Computed values

Compound  Space group  System  Theory  Remark  Result  expt.
L10 MnPd  P4/mmm  -  DFT-LDA  not the ground state  ⟨vF⟩ 5.015 10⁵ m/s; spin polarization near EF -43.22 %; largest local magnetic moment (spin contribution) 3.782 μ_B  MnPd (CuAuI type, P4/mmm): ordered moment 4.4 μB (for Mn, 298 K, neutron diffraction)
HfZrO4  No. 7  biaxially strained by -1.5% in the (001) plane, cell otherwise fixed  DFT (PBE)  -  strain-induced change in total energy 8.133 meV per atom; average of the two in-plane principal stresses (tension taken as positive) -7.881 GPa  -
Cd6S3SeTe2  No. 156  -  Stillinger-Weber (force field)  -  volume per atom 28.1 Å3/atom  -
GaGe2SbTe5  P3m1  on the lattice of ScGe2SbTe5  rev-vdW-DF2  -  average distance from each atom to its closest neighbor 2.939 Å; mean distance d_avg of the 6 nearest atoms from the Ga site 2.957 Å  -
hexagonal BN  -  uniaxial strain ∥ [11-20]: +2.4%  DFT-LDA  -  volume per atom 8.8 Å3/atom  unstrained BN (P63/mmc): volume 9.04 Å³/atom (diffraction)
lepidocrocite (HFeO2)  No. 63  external pressure of 10 GPa  DFT-LDA  not the ground state  density of states within about 0.2 eV of the Fermi energy 0.672 states/eV per atom; spin polarization near EF -31.15 %; largest local magnetic moment (spin contribution) 3.728 μ_B  HFeO2 (Pnma): ordered moment 4.45 μB (for Fe, at 15 K, by neutron diffraction, on a powder)
Zn2STe  No. 156  -  Stillinger-Weber (force field)  -  G_Hill 36.41 GPa; VRH-averaged elastic modulus E 96.84 GPa; elastic tensor component C11 173.0 GPa; elastic tensor component C12 87.53 GPa; elastic tensor component C13 58.35 GPa; elastic tensor component C33 123.0 GPa  -
Nb2W2Se7Te  No. 8  under biaxial strain of +3% in the (100) plane  GFN1-xTB (tight binding)  -  computed energy gap 0.00 eV  -
EuHfO2S  No. 123  -  DFT (PBEsol)  -  volumetric mass density 7.823 g/cm³; average distance from each atom to its closest neighbor 2.303 Å; cell length a 4.076 Å; c-axis length 5.041 Å; mean distance d_avg of the 4 nearest atoms from the Hf site 2.038 Å  -
ZnSn4S5  No. 139  -  DFT (PBE)  -  computed energy gap 0.26 eV  -
anatase TiO2  I41/amd  -1.5% uniaxial strain along [001]  DFT (PBE)  without LO-TO splitting  ω_max(Γ) 596 1/cm  unstrained TiO2 (anatase, I41/amd): highest zone-centre phonon 639 cm⁻¹ (powder, Raman)
Zn2SiO4-II  -  under biaxial strain of +1.5% in the (001) plane  HSE06@PBE  -  computed energy gap 4.60 eV  unstrained Zn2SiO4 (willemite, R-3): band gap 5.4 eV
HfCo2  No. 227  under biaxial strain of -1% in the (001) plane  DFT (PBEsol)  -  density of states within about 0.2 eV of the Fermi energy 1.329 states/eV per atom; spin polarization near EF -1.27 %; largest local magnetic moment (spin contribution) 0.271 μ_B; strain-induced change in total energy 3.012 meV per atom; average of the two in-plane principal stresses (tension taken as positive) -3.441 GPa  -
NbW2MoS8  Pmm2  -  GFN1-xTB (tight binding)  -  volume per atom 17.0 Å3/atom  -
Mg2CdZnO4  No. 156  P3m1 ordering, 40% unlike pairs  DFT (r2SCAN)  -  cell length a 3.321 Å; c-axis length 10.80 Å; volumetric mass density 4.674 g/cm³; average distance from each atom to its closest neighbor 1.989 Å  -
TaMnFe  Amm2  -3% uniaxial strain along [100]  DFT (r2SCAN)  -  magnetic moment 1.05 μB/atom  -
α-Sn  -  biaxially strained by +1.5% in the (001) plane, cell otherwise fixed  DFT-LDA  -  density of states within about 0.2 eV of the Fermi energy 0.070 states/eV per atom; strain-induced change in total energy 4.861 meV per atom; average of the two in-plane principal stresses (tension taken as positive) 1.406 GPa  -
GeSi4C5  R3m  +3% biaxial strain in the (0001) plane  DFT (PBE)  -  computed energy gap 1.63 eV  -
413 MAX phase Ti4AlN3  -  under biaxial strain of +1% in the (0001) plane  DFT (PBEsol)  -  computed energy gap 0.00 eV  unstrained Ti4AlN3 (P63/mmc): band gap 0 eV (a metal, no gap)
Pb2ZrNbO6  No. 107  -  MACE-MPA-0 (machine-learned potential)  -  elastic tensor component C44 16.10 GPa; νH 0.378; longitudinal sound speed in the polycrystalline material 4.267 km s⁻¹; transverse sound velocity vt of the polycrystalline aggregate 1.891 km s⁻¹; Debye characteristic temperature from elastic data 258.9 K  -
ZrSiO4  No. 119  -  DFT (r2SCAN)  doubtful  harmonic mean of the directional hole effective masses 4.828 m_0  -
Mg4InSb  No. 166  -  DFT (PBEsol)  doubtful  density of states within about 0.2 eV of the Fermi energy 0.237 states/eV per atom  -
zinc-blende SnC  -  -  DFT (PBEsol)  -  volumetric mass density 6.805 g/cm³; average distance from each atom to its closest neighbor 2.180 Å; cell length a 5.034 Å; mean distance d_avg of the 4 nearest atoms from the Sn site 2.180 Å  -
InF3  No. 221  -  DFT (PBEsol)  -  conduction-band effective mass 0.40 m_0  -
YAgOSe  R3m  at 16 GPa  DFT (r2SCAN)  -  computed lowest direct bandgap 1.778 eV  -
KScPb2O6  Amm2  -  MACE-MPA-0 (machine-learned potential)  -  enthalpy of formation -1.59 eV per atom  -
anatase-type SnO2  I41/amd  +3% uniaxial strain along [001], other dimensions held  PBE0@PBE  -  computed lowest direct bandgap 4.289 eV  unstrained SnO2 (rutile, P42/mnm): band gap 3.8 eV (powder, UV-vis-NIR diffuse reflectance)
Zr2N2O  I4/mmm  -  DFT (PBEsol)  -  volume per atom 17.5 Å3/atom  -
Sc2InYN4  No. 123  -  DFT (PBEsol)  doubtful: the gap is so narrow that the bands may be inverted  harmonic mean of the directional hole effective masses 0.335 m_0  -
SnPbCl4  P2/m  -  DFT (r2SCAN)  -  harmonic mean of the directional hole effective masses 1.266 m_0  -
Ge4SSe2Te  No. 6  +4.5% [001] uniaxial strain, lateral dimensions fixed  hybrid DFT (HSE06)  -  computed energy gap 0.96 eV  -
MgPbSn  No. 69  -  DFT (PBEsol)  -  density of states within about 0.2 eV of the Fermi energy 0.472 states/eV per atom  -